Computed values

ordered InP₀.₇₅As₀.₂₅ (Amm2)
functional: B3LYP
calculated band-gap energy: 1.52 eV

TaIrSi2 (Pmn21), (110) surface, 10.0 Å film
functional: PBEsol
calculated band-gap energy: 0.00 eV

TaSi (P6₃/mmc)
functional: PBEsol
calculated band-gap energy: 0.00 eV

Li4CaB2O6 (Pnnm)
functional: HSE06@PBE
calculated band-gap energy: 6.51 eV

Mo, (110) film, about 9 Å thick
functional: PW91
calculated band-gap energy: 0.00 eV

aluminium tantalate (Cmmm)
functional: PBEsol
calculated band-gap energy: 1.81 eV

In₃Ga₃AsSb₅ (Cm)
functional: r2SCAN
remark: doubtful: the gap is so narrow that the bands may be crossed or inverted
calculated band-gap energy: 0.07 eV

InGa₂Al₉N₁₂ (P31m)
functional: HSE06@PBE
calculated band-gap energy: 4.02 eV

chromium silicon tritelluride (R3̄), two-dimensional structure, 2-layer
functional: HSE06
calculated band-gap energy: 1.02 eV
observed: bulk CrSiTe3 (layered rhombohedral R-3): band gap 0.4 eV (single crystal, 300 K, UV-visible absorption)

hafnium orthosilicate (Cmmm), (010) face, 9.8 Å thick
functional: PBEsol
calculated band-gap energy: 1.16 eV
observed: bulk HfSiO4 (amorphous): band gap 6.0 eV

zinc-blende CdTe (F-43m), (110) surface, 11.7 Å film
functional: LAK
calculated band-gap energy: 1.73 eV
observed: bulk CdTe (F-43m): band gap 1.45 eV (298 K)

Cd2SnO4 (Pbam), (010) surface, 14.9 Å film
functional: PBE
calculated band-gap energy: 0.55 eV

In₂GaAs₃ (I4̄m2), (100) face, 8.4 Å thick
functional: HSEsol
calculated band-gap energy: 1.50 eV

CuAl₂S₄ (R3m)
functional: PBE+D3(BJ)
calculated band-gap energy: 0.00 eV

RbHg₂ (Imma), (100) face, 10.6 Å thick
functional: PBEsol
calculated band-gap energy: 0.00 eV

GeSb2SeTe3 (R3m), sheet, 1 layer
functional: HSE06
remark: doubtful: the step to a band edge, which was taken from another method's bands, may not hold here
calculated band-gap energy: 0.40 eV

MgGeTi₂O₆, two-dimensional structure
functional: r2SCAN
calculated band-gap energy: 2.83 eV

ScGaO₃ (Pnma), (001) face, 10.0 Å thick
functional: r2SCAN
calculated band-gap energy: 3.42 eV

Ti₄Al₂CN (P3̄m1), (101̄0) face, 13.0 Å thick
functional: PBE
calculated band-gap energy: 0.00 eV

cubic CsO₄Cl, (001) face, 16.2 Å thick
functional: r2SCAN
calculated band-gap energy: 6.27 eV

Th2Al (I4/mcm)
functional: r2SCAN
calculated band-gap energy: 0.00 eV
observed: band gap 0 eV (C16 (Al2Cu type), a metal, no gap)

tantalum(V) oxide (Cmmm)
functional: HSE03
calculated band-gap energy: 3.39 eV
observed: Ta2O5 (phase not stated): band gap 4.0 eV

In₃P₂Sb (I4̄m2), (100) face, 6.5 Å thick
functional: HSE06
calculated band-gap energy: 0.66 eV

NbVO5 (Cm), (010) surface, 9.2 Å film
functional: r²SCAN+D3(BJ)-ATM
calculated band-gap energy: 2.07 eV